First-principles data

GeSi2 (P3m1) was studied in GW (G0W0@PBE), where its calculated Eg equals 1.0 eV.
Within PET-OMat-S (machine-learned potential), ordered Hf0.5Ti0.5TaSi2 (Pmmm) is found to have an atomic volume of 16 Å3/atom.
GeGa2Te4 (I-4m2) (fixed GeSc2Te4 cell) was studied in DFT-PBE (remark: without LO-TO splitting), where its highest Γ-point phonon frequency equals 198 1/cm.
Within DFT (LDA), ordered PbS0.25Se0.375Te0.375 (Pmm2) (under uniaxial strain of +2% in the [001] direction) is found to have an atomic volume of 29 Å3/atom.
Within GFN1-xTB (tight binding), wurtzite InAs (P63mc) is found to have a polycrystalline shear modulus in the Voigt-Reuss-Hill approximation of 14.68 GPa, a VRH-averaged elastic modulus E of 40.33 GPa, an elastic stiffness constant C11 of 73.50 GPa, an elastic stiffness constant C12 of 44.44 GPa, an elastic stiffness constant C13 of 37.88 GPa and an elastic stiffness constant C33 of 90.97 GPa. When InAs (F-43m) is measured, the shear modulus is 28 GPa and the Young's modulus is 74 GPa.
Within PET-OMat-S (machine-learned potential), Ni3Co4Fe (P3m1) (under +5.4% shear between [11-20] and [1-100]) is found to have a ΔE vs. the undeformed cell of 4.887 meV per atom and a τ of 2.013 GPa.
ZrAl2CaO6 (R32) (at 1.5 GPa) was studied in rigid-ion Morse (force field), where its atomic volume equals 10 Å3/atom.
Within GW (G0W0@LDA), cubic perovskite TiCaO3 is found to have a calculated Eg^dir of 4.026 eV. In experiments on TiCaO3 (orthorhombic perovskite, Pnma), the smallest direct gap is 3.5 eV (Gamma-Gamma, approximate).
Ag3LiCl4 (P-43m) ((001) in-plane biaxial strain of -2%) was studied in GFN1-xTB (tight binding), where its atomic volume equals 24 Å3/atom.
RuZrSr2O6 (I4/m) ((001) in-plane biaxial strain of +1%) was studied in DFT-PBEsol, where its total magnetic moment per atom equals 0.2 Bohr magnetons per atom.
Within PBE+rVV10L, Ga2NP (P-6m2) (fixed Al2NP cell) (remark: doubtful) is found to have a density of states N(E) averaged over approximately EF ± 0.2 eV of 0.055 states/eV per atom.
Within r2SCAN+rVV10, W3NbSe8 (P-6m2) ((0001) in-plane biaxial strain of +3%, no out-of-plane cell relaxation) is found to have a density of states N(E) averaged over approximately EF ± 0.4 eV of 0.218 states/eV per atom, a ΔE vs. the undeformed cell of 26.14 meV per atom and an average in-plane normal stress (+ tensile, − compressive) of 6.256 GPa.
Within DFT-PBE, ZnPtSe2 (C2/m) is found to have an atomic volume of 22 Å3/atom.
Within DFT (LDA), CoCs2AsI (Ima2) is found to have an enthalpy of formation of -0.5 eV per atom.
NbVC2 (P-6m2) was studied in MS2, where its density of states N(E) averaged over approximately EF ± 0.2 eV equals 0.506 states/eV per atom and its average band velocity magnitude at EF equals 4.123 10⁵ m/s.
InAgCs2Cl6 double perovskite (at 0.5 GPa) was studied in PET-OMat-S+D3(BJ) (machine-learned potential), where its atomic volume equals 29 Å3/atom. Experiment gives InAgCs2Cl6 (Fm-3m) at ambient pressure a volume of 28.68 Å³/atom (213 K, diffraction).